DFT results

* Cs1 Li1 Mg1 S2 (C2/m), substitutional P on the S site (5-fold site), 1-in-12 replacement: evGW0@r2SCAN calculated occupied-unoccupied gap 2.486 eV
* Co5 Fe4 Ni7 (P2/m), neutral antisite Fe on the Ni sublattice (site 4 of 4), 32-atom host supercell, chemical potentials taken from the elemental phases: r2SCAN+rVV10 (remark: doubtful: it includes the strain energy of another functional's geometry) defect formation energy 0.31 eV
* Ti2 V5 W5 (P3m1), substitutional Ta on the vanadium site (next to 2 Ti, 3 V and 9 W), 1-in-15 replacement: r²SCAN mean density of states in a window of roughly ±0.4 eV centred on E_F 1.130 states/eV per atom
* O3 Sr1 Tc1, thin (110)-oriented layer, thickness ≈ 10 Å, indices referred to the ordered cell, S substituted for the outermost O: HSEsol E_vac − E_CBM 3.73 eV
* Au1 In3 Ni2 Y3 (P31m), substitutional Sc on the Y site, 1-in-9 replacement: WC mean density of states in a window of roughly ±0.4 eV centred on E_F 0.626 states/eV per atom
* NbMoNi2Al4 (P-4m2), neutral Mo-on-Al antisite (next to 4 Al, 2 Mo, 2 Nb and 4 Ni), 32-atom cell: r²SCAN mean density of states in a window of roughly ±0.4 eV centred on E_F 0.814 states/eV per atom
* Bi1 Ga1 Sn2 (I-42d): MACE-MPA-0 (machine-learned potential) mean atomic volume 34.1 A^3/atom
* (100) Co1 Fe1 Ge2 Sc1 surface (I-4m2), film thickness 7.7 Å: GGA-PBEsol (remark: doubtful) mean density of states in a window of roughly ±0.2 eV centred on E_F 0.849 states/eV per atom, DOS spin polarization near E_F 13.33 %, highest spin moment of any atom 2.111 μ_B
* (001) Al5 Mo1 Ru6 surface (Immm), film thickness 19.0 Å: r2SCAN+D3(BJ) calculated E_g 0.00 eV
* NbW3S4Te4 (Pm): PBEsol+DMFT largest long-lived d-shell local moment in the paramagnetic state 0.125 μ_B, largest instantaneous d-shell magnetic moment 1.694 μ_B
* (10-11) Au1 Ni2 Sb2 Sn2 surface (R-3m), film thickness 7.3 Å: GGA-PBEsol work function φ 4.33 eV
* (100) Be1 Br4 Cu2 surface (I-42m), film thickness 5.6 Å: r²SCAN calculated minimum direct band gap 2.909 eV
* Al1 As2 In3 Sb2 (Pmm2), neutral As vacancy (next to 2 Al and 2 In), 32 atoms per supercell: HSE calculated occupied-unoccupied gap 0.000 eV
* Ag2 Pd2 Sr7 (Imm2), neutral Sr vacancy (next to 3 Ag and 2 Pd), 33 atoms per supercell: optB88-vdW (remark: doubtful: a label or description may not fit the structure that was computed) mean density of states in a window of roughly ±0.4 eV centred on E_F 0.572 states/eV per atom
* Hf2RuZn (P4/mmm): GAM mean density of states in a window of roughly ±0.4 eV centred on E_F 0.457 states/eV per atom
* Sc4TaP4N (Immm): MACE-MPA-0 (machine-learned potential) compression modulus 128 GPa
* (11-20) Cd1 Hg3 Te4 surface (R3m), film thickness 11.5 Å: HSE calculated minimum direct band gap 1.190 eV
* Al2 Ga1 In1 P4 (Pmm2), neutral Al interstitial, 64-atom host supercell, chemical potentials taken from the elemental phases: MS1 (remark: doubtful: it includes the strain energy of another functional's geometry) defect formation energy 3.14 eV
* H4 Mg1 Na2 O8 S2 (P-1): DFT-LDA calculated maximum gap around the Fermi energy 5.051 eV, calculated occupied-unoccupied gap 5.051 eV
* (101) Ag1 Al8 surface (I4/mmm), film thickness 10.9 Å: TM mean density of states in a window of roughly ±0.2 eV centred on E_F 0.458 states/eV per atom
* (001) Au8 Pd3 surface (C2/m), film thickness 9.9 Å: PET-MAD-S 1.6 (machine-learned potential) surface energy γ 1.44 J/m^2
* Cd1 Hg3 S8 Zn4 (P3m1), neutral S vacancy (site 6 of 8), 48 atoms per supercell: r2SCAN0 calculated maximum gap around the Fermi energy 2.003 eV, calculated occupied-unoccupied gap 2.003 eV
* Ag2 S4 Si1 Zn1 (Fmm2): DFT-LDA (remark: doubtful) hole effective mass (harmonic mean over directions) 0.973 mₑ
* Pt5 S1 Se4 Te5 (P3m1), substitutional Br on the Se site (site 4 of 4), 1-in-12 replacement: optB86b-vdW mean density of states in a window of roughly ±0.4 eV centred on E_F 0.407 states/eV per atom
* (100) Pd5 Rh1 surface (Cmmm), film thickness 7.7 Å: r2SCAN+D3(BJ)-ATM work function φ 5.10 eV
* Co3 Cu1 Ni1 (Cm): HSE (remark: doubtful: the cell isn't fully relaxed) formation energy per atom -0.06 eV per atom
* (10-10) Rh1 Ru5 surface (R32), film thickness 5.4 Å: r²SCAN work function φ 4.54 eV
* Ti8 Zn1 (I4/mmm): vdW-DF2 mean density of states in a window of roughly ±0.2 eV centred on E_F 1.380 states/eV per atom
* (11-20) C1 Sc3 surface (R-3m), film thickness 4.9 Å: GGA-PBEsol work function φ 3.16 eV
* (100) As3 In5 P2 surface (C2), film thickness 14.2 Å: HISS calculated E_g 1.52 eV; vs experiment: As3 In5 P2 (alloy, F-43m): band gap = 0.79 eV (film, 77 K, photoluminescence)
* SrMg2Sn4 (P-1), neutral Sr vacancy, 28-atom cell: r2SCAN+SOC mean density of states in a window of roughly ±0.4 eV centred on E_F 0.337 states/eV per atom
* BeHg6Te7 (R3), neutral Te vacancy (site 1 of 3), 28-atom cell: B3PW91 calculated maximum gap around the Fermi energy 1.601 eV, calculated occupied-unoccupied gap 1.601 eV